Simulation summary

## 1T-SnSe2 [P-3m1]
r2SCAN results
unit-cell edge length a: 3.841 angstrom
c: 6.527 angstrom
experimental value: a = 3.83 Å (CdI2-type layered, single crystal, HRTEM)

## zircon-type ScPO$_4$
revTPSS results
unit-cell edge length a: 6.618 angstrom
c: 5.798 angstrom
experimental value: a = 6.589, c = 5.806 Å (diffraction)

## HoVO$_4$ [I4$_1$/amd]
BEEF-vdW results
unit-cell edge length a: 7.189 angstrom
c: 6.324 angstrom
experimental value: a = 7.121, c = 6.293 Å (diffraction)

## Heusler Co$_2$VGa
optB88-vdW results
unit-cell edge length a: 5.751 angstrom
experimental value: a = 5.779 Å (Heusler)

## NaAsS$_2$ [P2$_1$/c]
revTPSS results
unit-cell edge length a: 5.877 angstrom
unit cell dimension b: 11.578 angstrom
c: 5.598 angstrom
unit cell parameter beta: 90.69 °

## Cr$_2$AlC MAX phase
rVV10 results
unit-cell edge length a: 2.856 angstrom
c: 12.759 angstrom
experimental value: a = 2.86, c = 12.82 Å (H phase)

## layered LiVO$_2$
vdW-DF-cx results
unit-cell edge length a: 2.824 angstrom
c: 14.800 angstrom
experimental value: a = 2.841, c = 14.75 Å (layered)

## A-type Pr$_2$O$_3$ [P$\bar{3}$m1]
AM05 results
unit-cell edge length a: 3.866 angstrom
c: 6.029 angstrom
experimental value: a = 3.859, c = 6.008 Å (trigonal)

## monazite LaPO$_4$
RPBE results
unit-cell edge length a: 6.585 angstrom
unit cell dimension b: 7.250 angstrom
c: 8.424 angstrom
unit cell parameter beta: 125.29 °
experimental value: a = 6.839, b = 7.075, c = 6.508 Å (monazite, P21/n setting, powder XRD, on the paper's own axes)

## cubic Si$_3$N$_4$
PBE results
unit-cell edge length a: 7.789 angstrom
experimental value: a = 7.735 Å (cubic spinel (c-Si3N4), 300 K, synchrotron x-ray powder diffraction)

## NaLuS$_2$ [R$\bar{3}$m]
PBE+D3 results
unit-cell edge length a: 3.855 angstrom
c: 19.570 angstrom
experimental value: a = 3.885, c = 19.87 Å (α-NaFeO2 type, X-ray diffraction)

## CrC$_6$O$_6$ [Pnma]
PBE0 results
unit-cell edge length a: 12.603 angstrom
unit cell dimension b: 11.683 angstrom
c: 6.733 angstrom
experimental value: a = 11.769, b = 11.092, c = 6.332 Å (diffraction, on the paper's own axes)

## Cr$_2$(SO$_4$)$_3$ [R$\bar{3}$]
optB86b-vdW results
unit-cell edge length a: 8.115 angstrom
c: 22.077 angstrom
experimental value: a = 8.132, c = 21.943 Å (hexagonal)

## ThOS [P4/nmm]
B3LYP results
unit-cell edge length a: 4.006 angstrom
c: 6.857 angstrom
experimental value: a = 3.973, c = 6.733 Å (PbFCl type, single crystal)

## KCu$_3$S$_2$ [C2/m]
vdW-DF2 results
remark: it relaxed far from the starting structure
unit-cell edge length a: 15.452 angstrom
unit cell dimension b: 4.059 angstrom
c: 9.327 angstrom
unit cell parameter beta: 121.14 °
experimental value: a = 14.773, b = 3.946, c = 8.182 Å (single crystal, X-ray diffraction, on the paper's own axes)

## marcasite-type RuSb$_2$ [Pnnm]
r2SCAN0 results
unit-cell edge length a: 5.916 angstrom
unit cell dimension b: 6.663 angstrom
c: 3.179 angstrom
experimental value: a = 5.951, b = 6.674, c = 3.179 Å (X-ray diffraction, on the paper's own axes)

## CuSCN [Pbca]
r2SCAN+rVV10 results
unit-cell edge length a: 6.518 angstrom
unit cell dimension b: 10.964 angstrom
c: 7.071 angstrom
experimental value: a = 6.662, b = 10.994, c = 7.224 Å (diffraction, on the paper's own axes)

## TlCr5Se8 [C2/m]
r2SCAN+D3 results
remark: D3 may have made this false
unit-cell edge length a: 18.764 angstrom
unit cell dimension b: 3.648 angstrom
c: 9.010 angstrom
unit cell parameter beta: 104.83 °
experimental value: a = 18.699, b = 3.594, c = 8.942 Å (diffraction, on the paper's own axes)

## rock-salt YN
MS2 results
unit-cell edge length a: 4.885 angstrom
experimental value: a = 4.894 Å (powder)

## skutterudite CoAs$_3$ [Im$\bar{3}$]
BEEF-vdW results
unit-cell edge length a: 8.319 angstrom
experimental value: a = 8.204 Å

## A15 V$_3$Sn [Pm$\bar{3}$n]
HSE06+D3 results
unit-cell edge length a: 4.973 angstrom
experimental value: a = 4.94 Å (cubic)

## Li$_2$SiO$_3$ [Cmc2$_1$]
r2SCAN results
unit-cell edge length a: 9.360 angstrom
unit cell dimension b: 5.372 angstrom
c: 4.661 angstrom
experimental value: a = 9.36, b = 5.395, c = 4.675 Å (diffraction, on the paper's own axes)

## spinel CuRh$_2$S$_4$
BLYP results
unit-cell edge length a: 10.077 angstrom
experimental value: a = 9.79 Å (cubic spinel, ceramic, X-ray diffraction)

## C15 HfZn2 [Fd-3m]
r2SCAN0 results
unit-cell edge length a: 7.319 angstrom
experimental value: a = 7.32 Å (experimental value quoted from Drašner and Blažina)